First-principles data

## SrF₂ [I4/mmm], under -2.25% of biaxial strain in the (001) plane
PBE0@PBE results
calculated largest eigenvalue gap in the neighborhood of the Fermi level: 10.01 eV
calculated E_LUMO − E_HOMO: 10.01 eV

## AlGa₃O₆ [R3]
r2SCAN+D4 results
calculated largest eigenvalue gap in the neighborhood of the Fermi level: 4.287 eV
calculated E_LUMO − E_HOMO: 4.287 eV
experiment: Al0.5Ga1.5O3 (alloy, monoclinic beta, C2/m): band gap = 5.15 eV (film, XPS energy loss onset)

## Ga₂AsSb [P3m1], neutral point defect Asᵢ, 36-atom cell
PBE0 results
calculated largest eigenvalue gap in the neighborhood of the Fermi level: 0.939 eV
calculated E_LUMO − E_HOMO: 0.939 eV
experiment: undoped GaAs0.5Sb0.5 (alloy, F-43m): band gap = 0.81 eV

## HfCa₆O₈ [Fm-3m], neutral point defect Oᵢ, 30-atom cell
HSE06@PBE results
calculated largest eigenvalue gap in the neighborhood of the Fermi level: 5.622 eV
calculated E_LUMO − E_HOMO: 5.622 eV

## TiPtSi [I-4m2], Ta substituting for Ti, under -0.8% of biaxial strain in the (001) plane (on the ordered crystal's own axes), 6.25% Ta
DFT (PBE) results
remark: doubtful: the moment doesn't fit the electron count, so bands are partly filled on this k-mesh
calculated largest eigenvalue gap in the neighborhood of the Fermi level: 0.817 eV
calculated E_LUMO − E_HOMO: 0.000 eV

## Ge₂SiN₄ [Pm], point defect C_N (site 1 of 8), 1 in 16
DFT (LDA) results
calculated largest eigenvalue gap in the neighborhood of the Fermi level: 2.013 eV
calculated E_LUMO − E_HOMO: 0.000 eV

## LaTeF [P4/nmm]
DFT (PBE) results
calculated largest eigenvalue gap in the neighborhood of the Fermi level: 0.612 eV
calculated E_LUMO − E_HOMO: 0.612 eV

## SnHfS₂Se₂ [P3m1], neutral point defect V_Sn, 24-atom cell
DFT (PBE) results
calculated largest eigenvalue gap in the neighborhood of the Fermi level: 0.605 eV
calculated E_LUMO − E_HOMO: 0.605 eV

## InAlN2 [P3m1], neutral Al-on-In antisite, 36-atom cell
HSE06@PBE results
calculated largest eigenvalue gap in the neighborhood of the Fermi level: 2.106 eV
calculated E_LUMO − E_HOMO: 2.106 eV
experiment: Al0.5In0.5N (alloy, wurtzite, P63mc): optical gap = 2.56 eV (film, sputtered on sapphire, degenerate n-type 10^20-10^21 cm-3, Burstein-Moss shifted)

## Al₃GaB₂N₆ [Cm], point defect Pb_Al (site 3 of 3), 1 in 9
HSE06@PBE results
calculated largest eigenvalue gap in the neighborhood of the Fermi level: 2.228 eV
calculated E_LUMO − E_HOMO: 1.034 eV
total spin magnetic moment of the cell: 1 μB
max. atomic spin moment ms: 0.136 μB

## GaAlO₃ [R3c]
DFT (LDA) results
calculated largest eigenvalue gap in the neighborhood of the Fermi level: 4.217 eV
calculated E_LUMO − E_HOMO: 4.217 eV
experiment: GaAlO3 (alloy, R-3c): band gap = 6.45 eV (film, XPS energy-loss onset)

## Sc6GaN7 [Immm]
DFT (PBE) results
calculated largest eigenvalue gap in the neighborhood of the Fermi level: 0.245 eV
calculated E_LUMO − E_HOMO: 0.245 eV

## Zr₂GeSiO₈ [I-4], neutral point defect V_Zr (site 1 of 2), 24-atom cell
hybrid DFT (HSE06) results
calculated largest eigenvalue gap in the neighborhood of the Fermi level: 2.319 eV
calculated E_LUMO − E_HOMO: 0.555 eV
total spin magnetic moment of the cell: 4 μB
max. atomic spin moment ms: 0.650 μB

## SiGe [Cm]
GFN1-xTB (tight binding) results
calculated largest eigenvalue gap in the neighborhood of the Fermi level: 0.271 eV
calculated E_LUMO − E_HOMO: 0.271 eV
experiment: Si0.5Ge0.5 (alloy, amorphous): optical gap = 1.43 eV (film, hydrogenated a-Si,Ge:H, about 50 at.% Ge, magnetron sputtered, Tauc plot)

## Al₃AsSb₂ [P-4m2]
hybrid DFT (HSE06) results
calculated largest eigenvalue gap in the neighborhood of the Fermi level: 1.418 eV
calculated E_LUMO − E_HOMO: 1.418 eV

## Li₂SiO₃ [Cmc2₁], neutral point defect Oᵢ, 48-atom cell
DFT (LDA) results
calculated largest eigenvalue gap in the neighborhood of the Fermi level: 4.067 eV
calculated E_LUMO − E_HOMO: 4.067 eV